{"formula": "KRbS3", "sg": "Cmc2_1", "xc": "MACE-MPA-0+D3(BJ) (machine-learned potential)", "bulk modulus B0 [GPa]": 20}
{"formula": "HfO2", "sg": "P42/nmc", "case": "(100) surface, 5.3 Å film", "xc": "LDA", "surface energy [J/m2]": 2.13}
{"formula": "Ca2N", "sg": "R-3m", "case": "(11-20) facet, t_film = 8.9 Å", "xc": "GGA-PBEsol", "work function Φ [eV]": 2.36, "expt.": "Ca2N (R-3m): work function 3.5 eV (photoemission)"}
{"formula": "AgNaH2O2", "sg": "C2", "xc": "GGA-PBE", "atomic volume [Å^3/atom]": 11.6}